Computed values

| crystal | symmetry | case | theory | remark | volume [Å³/atom] | measured |
|---|---|---|---|---|---|---|
| Mg1 N2 Sr1 Zn1 | #107 | - | PET-OMAD-S (machine-learned potential) | - | 16 | - |
| ordered Pb2SnSTe1.5Se0.5 | #5 | - | GGA-PBEsol | doubtful: it relaxed to a cell whose proportions differ from the given one's by over 8% | 29 | - |
| ordered Zr0.5Ti0.5PdSi2 | #99 | - | HSE | - | 15 | - |
| ordered In0.4Ga0.2Al0.4P | #119 | - | r²SCAN | - | 22 | - |
| NaMnCl3 | R-3 | - | HSE | - | 24 | volume 23.36 Å³/atom (diffraction) |
| rhombohedral Al4C3 | - | +2% axial strain in the [11-20] direction | GGA-PBEsol | - | 12 | unstrained Al4C3 (R-3m): volume 11.42 Å³/atom (diffraction) |
| AuTe2S | Cm | - | r2SCAN+SOC | - | 27 | - |
| Mg1 O3 Zn2 | #71 | - | HSE | - | 10 | - |